Computed values

HSE06+D3 run on cinnabar-type mercury(II) oxide (remark: doubtful: two programs disagree under rev-vdW-DF2) finished: V/N = 17.3 Å^3/atom; vs measured: HgO (Imm2): volume 16.13 Å³/atom (diffraction)
r2SCAN run on ordered Hf2NiAs0.75P0.25 [No. 8], -0.75% isotropic strain within the (001) plane finished: V/N = 16.7 Å^3/atom
r2SCAN run on ordered La4WTe2Se0.5S0.5 [No. 12] finished: V/N = 31.9 Å^3/atom
r2SCAN run on ordered BaLaCuSe1.5S1.5 [No. 6] finished: V/N = 27.9 Å^3/atom
PET-MAD-S 1.6 (machine-learned potential) run on Pd2Au3AgIn3 [No. 189], pressurized to 2.5 GPa finished: V/N = 18.0 Å^3/atom
HSE06+D3(BJ) run on W2Re2S7Te [Pm] finished: V/N = 17.2 Å^3/atom
LDA run on Sb2S2Se [No. 160] finished: V/N = 23.4 Å^3/atom
PBEsol run on ordered Cs0.5Li0.5Te0.5Se0.5 [No. 156] finished: V/N = 35.0 Å^3/atom